First-principles data

## orthorhombic MnFe<sub>2</sub>Al<sub>3</sub> (space group Cmmm), external pressure of 4 GPa
MACE-MPA-0 (machine-learned potential) results
mean atomic volume: 12 Å3/atom

## cubic Ta<sub>3</sub>Pd (space group Pm-3n)
MS-B86bl results
mean atomic volume: 17 Å3/atom

## monoclinic Sn<sub>2</sub>Pb<sub>7</sub>Si (space group Cm)
DFT (LDA) results
mean atomic volume: 37 Å3/atom

## hexagonal arsenic monoselenide (space group P6<sub>3</sub>/mmc), external pressure of 4.5 GPa
vdW-DF-C09 results
mean atomic volume: 25 Å3/atom
experimental value: AsSe (P21/c) at ambient pressure: volume 26.63 Å³/atom (diffraction)

## monoclinic Cu<sub>2</sub>HgSiS<sub>3</sub>Se (space group Cm)
MACE-MPA-0 (machine-learned potential) results
mean atomic volume: 21 Å3/atom

## orthorhombic silver aluminum selenide (space group Ibam)
DFT-HSE06 results
remark: doubtful: it relaxed to a cell whose proportions differ from the given one's by over 8%
mean atomic volume: 27 Å3/atom
experimental value: AgAlSe2 (I-42d): volume 23.83 Å³/atom (diffraction)

## monoclinic PbCdSeTe (space group P2/m)
DFT-r2SCAN results
mean atomic volume: 29 Å3/atom

## orthorhombic TaNb<sub>5</sub>P<sub>6</sub> (space group Amm2), -2% isotropic strain within the (100) plane
PET-MAD-S 1.6 (machine-learned potential) results
mean atomic volume: 16 Å3/atom

## Cr3Si (space group Pm-3n), +2% biaxial strain in the (001) plane
DFT-r2SCAN results
mean atomic volume: 12 Å3/atom
experimental value: unstrained Cr3Si (Pm-3n): volume 11.81 Å³/atom (diffraction)

## orthorhombic Nb<sub>3</sub>P<sub>4</sub> (space group Immm)
DFT-PBEsol results
mean atomic volume: 15 Å3/atom

## rhombohedral Hg<sub>4</sub>SnSe<sub>5</sub> (space group R-3m)
MACE-MPA-0 (machine-learned potential) results
mean atomic volume: 25 Å3/atom

## orthorhombic ZrSSe (space group Pmn2<sub>1</sub>)
r2SCAN+rVV10 results
mean atomic volume: 25 Å3/atom

## orthorhombic NiTaMo<sub>4</sub> (space group Cmmm)
EAM (force field) results
mean atomic volume: 15 Å3/atom

## cubic Ba<sub>2</sub>IrPdO<sub>6</sub> (space group Fm-3m)
DFT-PBEsol results
remark: doubtful
mean atomic volume: 13 Å3/atom

## monoclinic Al<sub>4</sub>PAsSb<sub>2</sub> (space group Cm)
MACE-MPA-0 (machine-learned potential) results
mean atomic volume: 25 Å3/atom

## triclinic C<sub>8</sub>H<sub>12</sub>O<sub>4</sub> (space group P-1), external pressure of 4 GPa
r2SCAN+D3(BJ)-ATM results
mean atomic volume: 7 Å3/atom
experimental value: C8H12O4 (P-1) at ambient pressure: volume 8.54 Å³/atom (298 K, diffraction)